Simulation summary

Task: estimate the r²SCAN result for BrCl6K (C2/m) (remark: doubtful).
Answer: direction-averaged hole mass m_h (harmonic mean) 1.121 mₑ

Task: estimate the r2SCAN+SOC result for Ag6GaHg (P4/mmm).
Answer: enthalpy of formation 0.01 eV per atom

Q: What does SCAN give for MnTiBr6 (R-3)?
A: The largest atomic spin magnetic moment is 4.465 Bohr magnetons.

Task: estimate the EAM (force field) result for Al3PtTi2 (P63/mmc) (+3% biaxial strain in the (0001) plane).
Answer: elastic strain energy 8.378 meV per atom and average in-plane normal stress (+ tensile, − compressive) 2.700 GPa

Q: What does rMS-RPBEl give for SnHfReS6 (P3m1) (remark: doubtful: it includes the strain energy of another functional's geometry)?
A: The enthalpy of formation is -0.53 eV per atom.

Task: estimate the r²SCAN result for ordered Ta0.5Nb0.5N (P-3m1) (-0.75% biaxial strain in the (11-20) plane).
Answer: out-of-plane strain normal to (11-20) 0.699 %

When unstrained TiO2 (rutile, P42/mnm) is measured, the shear modulus is 111 GPa, the Young's modulus is 283 GPa (ceramic), the C11 is 271.43 GPa (single crystal, 298 K), the C12 is 180.8 GPa (single crystal), the C13 is 146.6 GPa (single crystal) and the C33 is 484 GPa (single crystal, 293 K).
Q: What does MACE-MPA-0 (machine-learned potential) give for TiO2 (P42/mnm) (on the lattice of SnO2)?
A: The isotropic shear modulus μ (Hill approximation) is 63.97 GPa, the aggregate Young's modulus Y (VRH) is 153.5 GPa, the C11 is 124.0 GPa, the C12 is 25.23 GPa, the C13 is 82.04 GPa and the C33 is 240.8 GPa.

As measured, unstrained CeAuGe (P63mc) has an ordered moment of 1.1 μB (for Ce, neutron powder diffraction).
Q: What does LDA give for CeAuGe (P63mc) (-2.4% biaxial strain in the (11-20) plane)?
A: The spin polarization P close to the Fermi level is 79.58 % and the largest atomic spin magnetic moment is 0.768 Bohr magnetons.

Task: estimate the r²SCAN result for YCuTe2 (P-3m1).
Answer: incompressibility 57 GPa

Task: estimate the WC result for ThCr2Si2-type As2BaRh2 (+2% uniaxial strain along [001], other dimensions held).
Answer: DOS within ~0.2 eV of E_F 0.676 states/eV per atom, elastic strain energy 2.630 meV per atom and uniaxial stress (tension positive) 1.949 GPa

Q: What does HSE give for Re3S4Te4Ti (R3m) (remark: doubtful: it includes the strain energy of another functional's geometry)?
A: The enthalpy of formation is -0.58 eV per atom.

Task: estimate the PET-OMat-S (machine-learned potential) result for AlBiInP (P3m1).
Answer: mean atomic volume 29.0 A^3/atom

Task: estimate the MS-B86bl result for CoGeRhSc (F-43m) (at 15 GPa).
Answer: mean atomic volume 13.2 A^3/atom

Q: What does HSE give for AgAu2Co3Cu2 (R3m)?
A: The magnetic moment is 0.77 μB/atom.

Q: What does HSEsol+SOC give for Na3ClBr2 (P-3m1)?
A: The calculated smallest direct gap is 5.201 eV, the direction-averaged hole mass m_h (harmonic mean) is 1.033 mₑ, the isotropic shear modulus μ (Hill approximation) is 13.76 GPa, the aggregate Young's modulus Y (VRH) is 34.53 GPa, the C11 is 40.88 GPa and the C12 is 13.60 GPa.

Task: estimate the vdW-DF-cx result for Al6CoNiRh4 (C2/m).
Answer: calculated E_gap 0.00 eV

Q: What does r2SCAN-L give for Ni2TiZn3 (P4/mmm)?
A: The calculated E_gap is 0.00 eV.

Task: estimate the SG4 result for Sr2SH2 (P-3m1).
Answer: C13 28.24 GPa, C33 79.91 GPa, C44 31.33 GPa, median optical excitation energy 6.321 eV, ν_VRH 0.235 and polycrystalline longitudinal elastic wave velocity v_l 4.895 km/s

Q: What does PBEsol+U give for AgInMnTe3 (Cm) (spins 120° spiral)?
A: The calculated E_gap is 0.43 eV.

Q: What does HSE give for S2Te5Zn7 (R3m)?
A: The calculated E_gap is 1.30 eV.

Q: What does GGA-PBEsol give for AuCsHgO2 (Cmme) (remark: without LO-TO splitting)?
A: The highest-frequency Γ mode without LO–TO splitting is 518 cm^-1.

Q: What does HSE give for ordered RbZn0.5Hg0.5F3 (Fm-3m)?
A: The enthalpy of formation is -2.38 eV per atom.

Q: What does LAK give for Si2Te3 (P-31m)?
A: The 589 nm reflectivity is 40.15 %, the index of refraction at 589 nm is 4.175, the extinction coefficient k at 589 nm is 1.061, the index of refraction at 193 nm is 1.342 and the extinction coefficient k at 193 nm is 2.509.

Task: estimate the r²SCAN result for ZnMn2SnO6 (R3) (spins ferromagnetic).
Answer: direction-averaged hole mass m_h (harmonic mean) 0.671 mₑ and largest atomic spin magnetic moment 4.080 Bohr magnetons

Task: estimate the r²SCAN result for Nb5Mo (P-3m1).
Answer: mass per unit volume 8.844 g cm⁻³, average nearest-neighbor distance 2.820 angstrom, unit-cell parameter a 4.624 angstrom, c lattice constant 5.683 angstrom and average distance from the Nb site to the atoms in its nearest-neighbour shell 2.998 angstrom

Q: What does GW (G₀W₀@r2SCAN) give for ZnSiCl6 (R-3) (on the lattice of CdSiCl6)?
A: The calculated smallest direct gap is 4.292 eV.

Q: What does GGA-PBEsol give for Hf5Ni4Rh (P4/mmm)?
A: The enthalpy of formation is -0.51 eV per atom.

Task: estimate the HSE result for GaO3Sb (R3m) (on the lattice of SbAlO3).
Answer: calculated E_gap 4.32 eV

Q: What does r²SCAN give for Lu2YAlO6 (R-3)?
A: The mass per unit volume is 7.578 g cm⁻³, the average nearest-neighbor distance is 2.016 angstrom, the unit-cell parameter a is 5.619 angstrom, the c lattice constant is 13.51 angstrom and the mean distance d_avg of the 6 nearest atoms from the Lu site is 2.274 angstrom.

Q: What does SevenNet-0 (machine-learned potential) give for Fe2O9Pb3Ru (P4/mmm)?
A: The mean atomic volume is 12.7 A^3/atom.

Q: What does GGA-PBEsol give for ordered Hf1.5Ti0.5CS (P-3m1) (P-3m1 order with 5% unlike pairs)?
A: The mean atomic volume is 14.0 A^3/atom.

Task: estimate the HSE result for LaSn (Cmcm) (+1.5% shear strain between [100] and [010]).
Answer: calculated E_gap 0.00 eV